Calculated properties

formula, symmetry, case, experiment, functional, remark, result
trigonal FeKO6Cl, P312, P = 5 GPa, -, MS2, -, largest spin moment on one atom 1.566 μB
trigonal MnNaCs2H6, P-3m1, (0001)-plane biaxial strain: +1.5%, -, v2-sregTM, -, largest spin moment on one atom 1.999 μB
tetragonal HfMnCu2S4, I-42m, (010)-plane biaxial strain: +2%, -, DFT-PBEsol, -, "largest spin moment on one atom 3.972 μB; energy relative to the unstrained cell 4.943 meV/atom; mean in-plane stress, positive in tension 2.071 GPa"
double perovskite CoFeLa2O6, R-3, "uniaxially strained by -2.25% along [0001], zero transverse strain", -, B3PW91, -, largest spin moment on one atom 4.063 μB
monoclinic MnAu2SiS3Te, Cm, -, -, DFT-HSE06, -, largest spin moment on one atom 4.423 μB
CuAgBiF8, Cm, -0.75% uniaxial strain along [100], -, DFT-r2SCAN, -, largest spin moment on one atom 0.779 μB
rhombohedral NiCrF6, R-3, (0001)-plane biaxial strain: -3%, -, PBEsol+SOC, -, "largest spin moment on one atom 1.889 μB; largest orbital moment on one atom, in size 0.162 μB"
monoclinic TaTiHf2O8, C2/m, -, -, DFT-HSE06, -, largest spin moment on one atom 0.878 μB
hexagonal HCoOCl, P6_3mc, FM configuration, -, DFT (LDA), -, largest spin moment on one atom 2.607 μB
rhombohedral AlCr2ScO6, R3, [0001] axis strained uniaxially by +0.8%, -, LDA+U, -, "largest spin moment on one atom 2.589 μB; energy relative to the unstrained cell 0.472 meV/atom; uniaxial stress, positive in tension 1.992 GPa"
cubic Mn6Zr2B, Fm-3m, magnetic ordering: UUD, -, WC, -, largest spin moment on one atom 1.523 μB
Ca2MnI6, P-31m, -, -, CAM-B3LYP, -, largest spin moment on one atom 4.540 μB
rhombohedral WMn3O6, R-3, -, "WMn3O6 (Ni3TeO6-type, R3): ordered moment = 4.4 μB (for Mn, 5 K, neutron powder diffraction)", LDA+U+SOC, not the ground state, "largest spin moment on one atom 4.555 μB; largest orbital moment on one atom, in size 0.019 μB"
hexagonal VRbBr3, P6_3/mmc, [1-100] axis strained uniaxially by +1.5%, "unstrained VRbBr3 (P63/mmc): ordered moment = 1.53 μB (for V, neutron diffraction)", DFT-PBEsol, -, "largest spin moment on one atom 2.590 μB; energy relative to the unstrained cell 0.473 meV/atom; uniaxial stress, positive in tension 0.369 GPa"
trigonal barium nickel niobate, P-3m1, [11-20] axis strained uniaxially by -0.75%, "unstrained Ba3NiNb2O9 (P-3m1): ordered moment = 1.81 μB (for Ni, 2 K, neutron powder diffraction)", DFT-r2SCAN, -, "largest spin moment on one atom 1.685 μB; energy relative to the unstrained cell 0.601 meV/atom; uniaxial stress, positive in tension -1.692 GPa"
monoclinic TlMoOCl4, C2, [001] axis strained uniaxially by +2%, -, DFT-HSE06, -, largest spin moment on one atom 0.862 μB
monoclinic C2CuN2Se2, C2/m, P = 1 GPa, -, HSE03, doubtful, largest spin moment on one atom 0.372 μB
Li3CrH6, C2/m, -, -, DFT-HSE06, -, largest spin moment on one atom 2.970 μB
orthorhombic V4MgCaO10, Amm2, -, -, DFT-PBEsol, -, largest spin moment on one atom 0.748 μB
triclinic NiS2O7, P-1, -, -, DFT-r2SCAN, -, largest spin moment on one atom 1.743 μB
tetragonal AlFeLa2O6, P4/mmm, -, -, DFT-HSE06, -, largest spin moment on one atom 4.127 μB
hexagonal gadolinia, P6_3/mmc, -, -, PBEsol+SOC, -, "largest spin moment on one atom 6.731 μB; largest orbital moment on one atom, in size 0.022 μB"
tetragonal MnBa2Se4, I4/mmm, -, -, DFT-HSE06, not the ground state, largest spin moment on one atom 3.842 μB
Pu3Sn, P4mm, +1.5% biaxial strain in the (100) plane, -, DFT-PBEsol, doubtful: the result may have an error that comes from the set-up or the analysis, largest spin moment on one atom 5.058 μB